Within DFT (PBEsol), trigonal Cd4Zn2SeS5 [P3m1, #156] (remark: without LO-TO splitting) is found to have a highest zone-center phonon of 328 cm⁻¹. Within DFT (PBEsol), antifluorite Rb2S [Fm-3m] (at 2 GPa) (remark: without LO-TO splitting) is found to have a highest zone-center phonon of 175 cm⁻¹. Within DFT (PBEsol), tetragonal ordered K0.5Rb0.5H [P4/mmm, #123] (remark: without LO-TO splitting) is found to have a highest zone-center phonon of 770 cm⁻¹. AlSb (aluminum antimonide) was studied in PET-MAD-S 1.6+D3(BJ) (machine-learned potential) (remark: without LO-TO splitting), where its highest zone-center phonon equals 311 cm⁻¹. In experiments on AlSb (F-43m), the highest zone-centre phonon is 319 cm⁻¹ (infrared reststrahlen reflectivity). Within DFT (PBE), a two-dimensional crystal of MoS2 (molybdenum sulfide) (uniaxial ε = +0.5% along the shortest lattice translation) (remark: without LO-TO splitting) is found to have a highest zone-center phonon of 458 cm⁻¹. Within PET-MAD-S 1.6 (machine-learned potential), tetragonal ordered Sn0.1Si0.9 [I-4m2, #119] ([001] axis strained uniaxially by -1%) (remark: without LO-TO splitting) is found to have a highest zone-center phonon of 499 cm⁻¹. Within CHGNet 0.3.0 (machine-learned potential), tetragonal K2CoPdF6 (potassium cobalt palladium fluoride) [P4/mmm, #123] (remark: without LO-TO splitting) is found to have a highest zone-center phonon of 414 cm⁻¹. Within MACE-MPA-0 (machine-learned potential), tetragonal ordered AlP0.8Sb0.2 [I-4, #82] (remark: without LO-TO splitting) is found to have a highest zone-center phonon of 405 cm⁻¹.